DFT results

Crystal	Space group	System	Functional	Remark	Result	lab value
Sb₂Se₂Te	-	neutral V_Sb defect (next to 6 Se) in a sheet, under -1.5% of biaxial strain in its plane, 35-atom cell	WC	-	theoretical widest gap near the Fermi level 1.008 eV; theoretical gap between filled and empty levels 0.000 eV	-
scheelite-type lead molybdenum oxide	-	W_Mo defect, 1 in 4	PBE0	-	theoretical widest gap near the Fermi level 4.595 eV; theoretical gap between filled and empty levels 4.595 eV	-
CsVBr3	P63/mmc	-	hybrid DFT (HSE06)	not the ground state	theoretical widest gap near the Fermi level 3.360 eV; theoretical gap between filled and empty levels 3.360 eV; largest spin moment on one atom 2.669 μB	ordered moment 1.8 μB (CsNiCl3 type, for V, extrapolated to 0 K, neutron diffraction)
InGaTe2	-	Hg substituting for Ga in a sheet, 1 in 9	DFT (PBEsol)	-	theoretical widest gap near the Fermi level 1.008 eV; theoretical gap between filled and empty levels 0.000 eV	-
AlAs (aluminium arsenide)	I4̄m2	under -1% of biaxial strain in the (001) plane	revTPSS	-	theoretical widest gap near the Fermi level 1.361 eV; theoretical gap between filled and empty levels 1.361 eV	unstrained AlAs (zincblende, F-43m): band gap 2.15 eV (300 K, indirect)
2H-silver aluminium oxide	-	-	PW91	-	theoretical widest gap near the Fermi level 1.624 eV; theoretical gap between filled and empty levels 1.624 eV	AgAlO2 (Pna21): band gap 2.95 eV (powder)
iron aluminum fluoride FeAl₂F₉	P3̄m1	-	DFT (PBE)	-	theoretical widest gap near the Fermi level 2.989 eV; theoretical gap between filled and empty levels 1.939 eV	-
cubic perovskite potassium zinc trifluoride	-	Cu_Zn defect, 1 in 8	HSE03	-	theoretical widest gap near the Fermi level 3.331 eV; theoretical gap between filled and empty levels 0.000 eV; net spin moment of the cell 1 μB; largest spin moment on one atom 0.775 μB	-
pucherite (bismuth vanadium tetraoxide)	-	neutral v_O defect (2-fold site), 48-atom cell	hybrid DFT (HSE06)	doubtful	theoretical widest gap near the Fermi level 1.123 eV	-
ordered KPt₂Se₁.₅S₁.₅	Cm	neutral V_Pt defect (site 3 of 3), 24-atom cell	DFT (r2SCAN)	-	theoretical widest gap near the Fermi level 0.431 eV; theoretical gap between filled and empty levels 0.100 eV	-
ordered In₀.₅Ga₀.₅N	P4̄m2	-	r2SCAN+D3(BJ)	-	theoretical widest gap near the Fermi level 0.713 eV; theoretical gap between filled and empty levels 0.713 eV	In0.5Ga0.5N (alloy, wurtzite, P63mc): band gap 1.75 eV (film, 295 K, optical absorption)
sodium mercury oxide Na₂HgO₂	I4/mmm	-	PBE+D3(BJ)	-	theoretical widest gap near the Fermi level 1.752 eV; theoretical gap between filled and empty levels 1.752 eV	-